First-principles data

compound  symmetry  case  method  result  measured
Sr6SnGeO2  Imm2  -  MACE-MPA-0 (machine-learned potential)  volume 26.6 Å³ per atom  -
thortveitite-type Sc2Ge2O7  -  (110) surface plane, 10.3 Å film  hybrid DFT (HSE06)  electron affinity 2.55 eV  -
L12 PdCu3  Pm-3m  Li-on-Cu substitution (Li_Cu), 4.17% Li  DFT (PBEsol)  density of states within about 0.4 eV of the Fermi level 0.389 states/eV per atom  -
Hf4S3Se3Te2  Cm  Cl substituting for Se (site 2 of 3), 1 in 6  r2SCAN+D3(BJ)  lattice constant a 26.12 Å; lattice constant b 3.736 Å; lattice constant c 6.462 Å; mean distance from the doped site to its 3 nearest neighbours 2.640 Å; change in volume per atom -0.818 %  -
TaNb2  Cmmm  (010) surface plane, 6.9 Å film  hybrid DFT (HSE06)  density of states within about 0.2 eV of the Fermi level 0.999 states/eV per atom  -
SmBi2O4Br  P4/mmm  -  DFT (PBEsol)  lattice constant a 3.891 Å; lattice constant c 9.161 Å  a = 3.908, c = 9.194 Å (diffraction)
FeRhNi2  P4/mmm  neutral Rh vacancy, 32-atom cell  PBEsol+DMFT  largest lasting moment of a d shell in the paramagnet 2.688 μB; largest instantaneous moment of a d shell 2.881 μB  -
W2Mo3S2Se8  Cm  two-dimensional crystal, 2 layers  OFR2  computed band gap 1.24 eV  -
Bi4STe2Se3  Cm  -  GFN1-xTB (tight binding)  shear modulus (Hill average) 21.32 GPa; Young's modulus (Hill average) 56.60 GPa; highest zone-centre vibration of the computed cell 261.6 cm⁻¹; energy of mixing from Bi4STe5 and Bi4SSe5 in the Cm structure -4.508 meV/atom; Poisson's ratio (Hill average) 0.327  -
Ga2Al2AsSb3  C2  neutral interstitial Ga (Ga_i), 32-atom cell  r2SCAN+D4  computed widest gap near the Fermi level 0.752 eV; computed gap between filled and empty levels 0.000 eV  -
Sr2Pd5P2  P4/mmm  Ba-on-Sr substitution (Ba_Sr) (16-fold site), 1 in 8  DFT (r2SCAN)  density of states within about 0.4 eV of the Fermi level 0.394 states/eV per atom  -
Ga2PSb  Cm  (010) surface plane, 4.1 Å film  hybrid DFT (HSE06)  computed band gap 2.06 eV  -